Calculated properties

## RbB2F7 (Cm)
r²SCAN+rVV10 results
lowest optical vibration at Γ: -36 cm⁻¹
highest vibration at Γ, with the longitudinal shift: 1308 cm⁻¹

## AlSbO4 (I41md)
hybrid DFT (HSE06) results
theoretical band gap: 3.57 eV

## K4HgP2 (R-3m)
r²SCAN+rVV10 results
largest Brillouin figure n⁷p²/ρv: 81.7 10⁻⁹ m² s/kg
change of the mean refractive index with pressure: 3.34 10⁻³ per GPa
largest stress-optic coefficient: 26.9 per TPa
largest acousto-optic figure of merit for longitudinal sound: 3.12 10⁻¹⁵ s³/kg

## YAgMgS3 (P3m1)
DFT (PBEsol) results
density: 3.92 g/cm³

## AlB2-type ScZn2
DFT (r2SCAN) results
volume: 17.1 Å³ per atom

## InSnSbO6 (P312)
DFT (r2SCAN) results
density-of-states mass of the electrons: 0.22 mₑ
electron mass in the lightest direction: 0.22 mₑ
electron mass in the heaviest direction: 0.24 mₑ
electrons' distance to the next band at their edge: 5.00 eV
density-of-states mass of the holes: 13.32 mₑ
hole mass in the lightest direction: 1.51 mₑ

## LuPdPb (P-62m)
DFT (r2SCAN) results
net moment: 0.00 μB per atom

## KAuTe (Cmcm), temperature: 600, doping: 20
r²SCAN's bands with HSE06's correction to the gap (without spin-orbit coupling) results
theoretical band gap of the bands used, negative for an overlap: 1.54 eV

## WO3 (R3)
DFT (r2SCAN) results
density: 7.13 g/cm³
energy above competing phases: 10 meV/atom
cohesive energy: 6.43 eV/atom
expt.: WO3 (P21/c): density 7.16 g/cm³, cohesive energy 2439.8 kJ/mol (standard enthalpy of atomisation at 298 K)

## Li2TiCl6 (P-31m)
DFT (r2SCAN) results
net moment: 0.00 μB per atom

## ZrBr (R-3m)
DFT (r2SCAN) results
spin polarisation of the current, negative for the minority spin: 0.0 %
lowest plasma frequency of any direction: 0.08 eV
highest plasma frequency of any direction: 0.65 eV
resistivity times mean free path: 293.1 10⁻¹⁶ Ω m²
resistivity times mean free path, along the best axis: 199.7 10⁻¹⁶ Ω m²
root-mean-square Fermi velocity: 1.37 10⁵ m/s

## BaIn2Ga2 (I4/mmm)
DFT (PBEsol) results
energy of formation: -0.44 eV per atom

## HfGe2 (Cmcm)
DFT (r2SCAN) results
phonon-limited resistivity at 300 K along the best direction in r2SCAN: 19.24 μΩ cm
ratio of the highest to the lowest resistivity by direction in r2SCAN: 3.36
phonon-limited resistivity at 77 K by Ziman's formula in r2SCAN: 4.01 μΩ cm
rise of the phonon-limited resistivity with temperature at 300 K: 0.362 % per K
Drude lifetime of the electrons at 300 K in r2SCAN: 12.4 fs
plasma energy in r2SCAN: 3.91 eV

## BaPtSb (P63/mmc)
isotropic Eliashberg theory in PBEsol results
superconducting temperature by isotropic Eliashberg theory: 3.6 K
expt.: BaPtSb (P-6m2): superconducting temperature 1.64 K (by heat capacity, on single crystals)

## GaBr3Cl6 (R32)
rev-vdW-DF2 results
density: 2.73 g/cm³
energy above competing phases: 117 meV/atom

## KLaSe2 (P63/mmc), temperature: 300
r²SCAN+rVV10 results
lattice thermal conductivity in its best direction at 300 K by the Boltzmann equation in r2SCAN: 5.41 W/(m K)
mean lattice thermal conductivity with one isotope of each element at 300 K by the Boltzmann equation in r2SCAN: 4.25 W/(m K)
share of the heat-carrying phonons' scattering that is by four-phonon collisions at 300 K by the Boltzmann equation in r2SCAN: 12 %
free path beyond which half of the heat is carried at 300 K by the Boltzmann equation in r2SCAN: 26.6 nm